DFT results

| compound | symmetry | theory | volume [Å³ per atom] | experiment |
|---|---|---|---|---|
| Ni4MgP2 | No. 166 | PET-OMat-S (machine-learned potential) | 13 | - |
| Al3TaTi2 | No. 65 | r²SCAN+SOC | 16 | - |
| MoHfAs | No. 189 | PBEsol | 16 | - |
| InNi6Mn | No. 123 | r2SCAN | 12 | - |
| RhLiSe2 | No. 164 | N12 | 17 | - |
| Sn4AgCo2 | No. 12 | MACE-MPA-0 (machine-learned potential) | 20 | - |
| Al8CuCo5Ni2 | No. 38 | MACE-MPA-0 (machine-learned potential) | 12 | - |
| InGa2Al3SbP5 | R3 | PBEsol | 22 | - |
| In2BiLaO6 | No. 31 | MACE-MPA-0 (machine-learned potential) | 14 | - |
| Pd7AlGe2 | I4/mmm | r2SCAN | 16 | - |
| Pd2YbSi | No. 62 | PET-OMat-S (machine-learned potential) | 17 | volume 16.92 Å³/atom (298 K, diffraction) |
| AlCo2Ge2 | No. 12 | PET-OMat-S (machine-learned potential) | 14 | - |
| Pb2Sn2SeTe2S | Pm | PBEsol | 29 | - |
| Sc2S3 | No. 167 | PBEsol | 21 | - |
| RhIrCa2O6 | No. 12 | MACE-MPA-0 (machine-learned potential) | 12 | - |
| TiO2-II | Pbcn | rigid-ion Morse (force field) | 10 | TiO2 (P42/mnm): volume 10.40 Å³/atom (diffraction) |